DFT results

| compound | space group | case | functional | remark | result | measured |
|---|---|---|---|---|---|---|
| zinc molybdenum oxide (ZnMoO4) | P2/c, No. 13 | - | HSE06 hybrid DFT | - | lattice constant a 4.700 Å; b-axis lattice constant 5.781 Å; c-axis length 4.854 Å; ρ 5.674 g/cm³; mean nearest-neighbour (NN) spacing 1.837 Å; cell angle beta (conventional cell) 90.53 ° | a = 4.698, b = 5.738, c = 4.896 Å (single crystal, 293 K, single-crystal X-ray diffraction, on the paper's own axes); ZnMoO4 (P-1): density = 4.34 g/cm³ |
| Fe3Pt4Cu | P4/mmm | Cr substituting for Fe (site 1 of 2), 16.7% Cr | DFT (PBEsol) | doubtful | lattice constant a 2.706 Å; c-axis length 14.64 Å; ⟨d_NN⟩ (dopant site, 12-fold coordination) 2.668 Å; change in cell volume per atom 0.267 % | - |